hafnium niobium carbide (HfNb2C2) [R-3m, rhombohedral] by the RPA on formation and cohesion (on r²SCAN's orbitals) → formation energy in the random phase approximation -0.76 eV per atom, E_coh (RPA) 7.66 eV per atom
thorium nickel carbide (Th2NiC2) [I4/mmm, tetragonal] by the RPA on formation and cohesion (on r²SCAN's orbitals) → formation energy in the random phase approximation -0.43 eV per atom
CaZnAl3 [I4mm] by the RPA on formation and cohesion (on r²SCAN's orbitals) → formation energy in the random phase approximation -0.27 eV per atom, E_coh (RPA) 2.74 eV per atom
beta-diniobium nitride [P-31m, trigonal] by the RPA on formation and cohesion (on r²SCAN's orbitals) → formation energy in the random phase approximation -0.98 eV per atom, E_coh (RPA) 7.22 eV per atom [measured: formation enthalpy = -255.6 kJ/mol (298.15 K, combustion bomb calorimetry)]